Calculated properties

r2SCAN gives TaSbO5 [I4mm] (remark: doubtful: it includes the strain energy of another functional's geometry) a formation energy from the elements of -2.08 eV per atom. LDA predicts that ordered CoP0.5Sb0.5 [P-6m2] has a formation energy from the elements of -0.23 eV per atom. r2SCAN+D3(BJ)-ATM predicts that GaSbTe3 [C2/m] (remark: doubtful: it includes the strain energy of another functional's geometry) has a formation energy from the elements of -0.08 eV per atom. RPBE predicts that MnP-type NiGe (remark: doubtful: it includes the strain energy of another functional's geometry) has a formation energy from the elements of -0.25 eV per atom. PBE gives KFe2As2 [I4/mmm] a formation energy from the elements of -0.29 eV per atom. SevenNet-l3i5 (machine-learned potential) gives ordered ZnS0.5Se0.5 [R3m] a formation energy from the elements of -0.76 eV per atom. PBE+D3(BJ) gives KCu7O4 [C2/m] (remark: doubtful: it includes the strain energy of another functional's geometry) a formation energy from the elements of -0.44 eV per atom. r2SCAN predicts that ZrTa2C3 [P-3m1] (remark: doubtful: it includes the strain energy of another functional's geometry) has a formation energy from the elements of -0.87 eV per atom. LDA gives Li2CdSnGe2 [R3m] (remark: doubtful: it includes the strain energy of another functional's geometry) a formation energy from the elements of -0.22 eV per atom. PBE+D3(BJ) gives Al2B4N3P3 [Amm2] a formation energy from the elements of -0.27 eV per atom. r2SCAN gives CaNi2As2 [I4/mmm] a formation energy from the elements of -0.74 eV per atom. r2SCAN+rVV10 gives SnSe [P63mc] a formation energy from the elements of -0.27 eV per atom. As measured, SnSe (Pnma) has a formation enthalpy of -89.96 kJ/mol. revTPSS predicts that SiHfSe4 [Cmmm] (remark: doubtful: it includes the strain energy of another functional's geometry) has a formation energy from the elements of -0.66 eV per atom. LDA gives ordered W0.5Mo0.5Te2 [P-6m2] a formation energy from the elements of -0.22 eV per atom. PBE gives PrCo10Ga3 [Fmm2] a formation energy from the elements of -0.17 eV per atom. r2SCAN gives ordered ReS1.25Se0.75 [P3m1] (remark: doubtful: it includes the strain energy of another functional's geometry) a formation energy from the elements of -0.22 eV per atom. PET-OMAD-S (machine-learned potential) predicts that TiTaN2 [P4/mmm] has a formation energy from the elements of -1.55 eV per atom. PBEsol predicts that CSi9 [I-4] has a formation energy from the elements of 0.05 eV per atom. vdW-DF-cx gives RuMnCoSi [F-43m] a formation energy from the elements of -0.39 eV per atom. PET-OMAD-S (machine-learned potential) gives ZrSn2S3Se3 [P3m1] (remark: doubtful: it includes the strain energy of another functional's geometry) a formation energy from the elements of -0.72 eV per atom. PBEsol gives PbSi2Ge3 [P3m1] a formation energy from the elements of 0.20 eV per atom. SCAN predicts that TaIrAl2 [I-4m2] (remark: doubtful: it includes the strain energy of another functional's geometry) has a formation energy from the elements of -0.56 eV per atom. r2SCAN+D3(BJ) predicts that SiIn [P63mc] (remark: doubtful: it includes the strain energy of another functional's geometry) has a formation energy from the elements of 0.47 eV per atom. r2SCAN gives PbSiO4 [P21] (remark: doubtful: it includes the strain energy of another functional's geometry) a formation energy from the elements of -1.86 eV per atom.